Q: What does r2SCAN+D3 give for cubic CoSb3 (cobalt triantimonide) [Im-3]?
A: The B0 is 97 GPa.
Experiment gives CoSb3 (Im-3) a bulk modulus of 84 GPa (skutterudite).

Q: What does PET-OMAD, Reuss's bound at 300 K, on a structure that the potential relaxed and DFT didn't give for AlB2-type TiB2 [P6/mmm]?
A: The B0 is 232 GPa.
As measured, TiB2 (P6/mmm) has a bulk modulus of 244 GPa.

Q: What does LDA, under hydrostatic pressure give for calcite-type ferrous carbonate?
A: The B0 is 131 GPa.
In the lab, it shows a bulk modulus of 117 GPa.

Task: estimate the AM05 result for thenardite-type cadmium orthosilicate.
Answer: B0 117 GPa
Measurements on it find a bulk modulus of 119.2 GPa (single crystal, 298 K, single-crystal X-ray diffraction in a diamond-anvil cell to 9.51 GPa).

Q: What does vdW-DF-cx give for orthorhombic dinickel silicide?
A: The B0 is 210 GPa.
In the lab, it shows a bulk modulus of 147 GPa (orthorhombic Pbnm, x-ray diffraction).

Task: estimate the r2SCAN, Reuss's bound at 300 K result for Be4B [P4/nmm].
Answer: B0 132 GPa
In experiments on Be4B (P4/nmm), the bulk modulus is 132 GPa (ceramic, contains BeO and BeB2 impurities, some porosity).

Task: estimate the BLYP result for W5B21 [P63/m].
Answer: B0 261 GPa

Task: estimate the r2SCAN+rVV10 result for wurtzite zinc(II) oxide [P63mc].
Answer: B0 154 GPa
In experiments on ZnO (P63mc), the bulk modulus is 139 GPa (wurtzite, low-temperature limit).

Q: What does BEEF-vdW give for cubic K2Zn(CN)4 (potassium zinc cyanide) [Fd-3m]?
A: The B0 is 18 GPa.

Q: What does BLYP, Reuss's bound, as under hydrostatic pressure give for alpha-tin monoselenide [Pnma] (remark: it relaxed far from the starting structure)?
A: The B0 is 2 GPa.
In experiments on SnSe (Pnma), the bulk modulus is 31.1 GPa (alpha-SnSe, GeS type, orthorhombic Pnma, synchrotron powder XRD in DAC).

Q: What does RPBE give for La2Zr2O7 [Fd-3m]?
A: The B0 is 146 GPa.
Experimentally, it has a bulk modulus of 168 GPa (powder, synchrotron XRD in a diamond anvil cell).

Task: estimate the RPBE result for wurtzite gallium(III) nitride [P63mc].
Answer: B0 161 GPa
Experimentally, it has a bulk modulus of 193 GPa (hexagonal, isotropic Voigt average from measured single-crystal stiffnesses).

Task: estimate the r2SCAN+U, Reuss's bound at 300 K result for GdFe3(BO3)4 [R32].
Answer: B0 167 GPa

Q: What does GGA-PBEsol give for α-quartz-type gallium orthoarsenate?
A: The B0 is 34 GPa.

Q: What does r2SCANh give for Lu [P63/mmc]?
A: The B0 is 50 GPa.
In the lab, it shows a bulk modulus of 47.6 GPa (hcp).

Task: estimate the OFR2 result for C15 ZrCr2 [Fd-3m].
Answer: B0 195 GPa
As measured, it has a bulk modulus of 162 GPa (C15).

Task: estimate the r2SCAN+D3 result for cubic SrGeO3 (strontium germanate) [Pm-3m].
Answer: B0 198 GPa
Measurements on it find a bulk modulus of 194 GPa (powder X-ray diffraction in a diamond anvil cell).

Task: estimate the r2SCAN+U result for rutile-type manganese difluoride.
Answer: B0 94 GPa
Experimentally, MnF2 (P42/mnm) has a bulk modulus of 88.3 GPa (rutile, single crystal, 293 K, from measured elastic constants, ultrasonic light diffraction).

Q: What does PBE0 give for rocksalt chromium mononitride?
A: The B0 is 278 GPa.
Measurements on it find a bulk modulus of 257 GPa (powder, 300 K, synchrotron X-ray diffraction in a large-volume press).

Q: What does GGA-PBE give for rhombohedral K2Mg(CO3)2 (potassium magnesium carbonate) [R-3m]?
A: The B0 is 49 GPa.
When it is measured, the bulk modulus is 57 GPa (single crystal, synchrotron single-crystal XRD in a diamond-anvil cell).

Q: What does revPBE+D3 give for fcc calcium [Fm-3m]?
A: The B0 is 18 GPa.
Experiment gives Ca (Fm-3m) a bulk modulus of 17.16 GPa (298 K).

Q: What does AM05 give for Mn3O4 [I41/amd]?
A: The B0 is 125 GPa.
In the lab, Mn3O4 (I41/amd) shows a bulk modulus of 132.6 GPa (synchrotron X-ray diffraction to 7.2 GPa).

Q: What does PBEsol, Reuss's bound at 300 K, on the crystal relaxed again in that give for normal spinel magnesium aluminum oxide?
A: The B0 is 182 GPa.
In experiments on it, the bulk modulus is 195 GPa (spinel, isothermal).

Task: estimate the PBE0 result for silicon-I.
Answer: B0 99 GPa
As measured, it has a bulk modulus of 98 GPa (isothermal).

Task: estimate the r2SCAN+D3 result for half-Heusler ZrCoSb.
Answer: B0 151 GPa
In experiments on it, the bulk modulus is 135 GPa.

Task: estimate the vdW-DF3-opt2 result for cubic Mg2Pb (magnesium plumbide) [Fm-3m].
Answer: B0 36 GPa
Experimentally, it has a bulk modulus of 38.6 GPa.

Q: What does revTPSS give for cubic hafnium(IV) nitride?
A: The B0 is 259 GPa.
In experiments on it, the bulk modulus is 227 GPa (cubic (c-Hf3N4)).

Task: estimate the vdW-DF-cx result for tetragonal ZrSiS (zirconium silicon sulfide) [P4/nmm].
Answer: B0 140 GPa
Measurements on ZrSiS (P4/nmm) find a bulk modulus of 141 GPa (tetragonal PbFCl-type, high-pressure synchrotron XRD).

Q: What does HSE06+D3 give for cubic tricobalt tetroxide (remark: D3 may have made this false)?
A: The B0 is 243 GPa.
In experiments on it, the bulk modulus is 190.5 GPa (polycrystal, 295 K, resonant ultrasound spectroscopy).

Q: What does r2SCAN+rVV10 give for CeRu4Sb12 [Im-3]?
A: The B0 is 108 GPa.
Experiment gives CeRu4Sb12 (Im-3) a bulk modulus of 96.6 GPa (filled skutterudite, single crystal, 4.2 K, ultrasonic phase comparison).

Q: What does r2SCAN+rVV10, Reuss's bound at 300 K give for B1 barium selenide?
A: The B0 is 39 GPa.
Experiment gives it a bulk modulus of 43 GPa (high-pressure x-ray diffraction).

Q: What does r2SCAN+rVV10 give for cubic Bi12SiO20 (bismuth silicon oxide) [I23]?
A: The B0 is 70 GPa.
Experiment gives it a bulk modulus of 63 GPa (powder, synchrotron X-ray diffraction under pressure).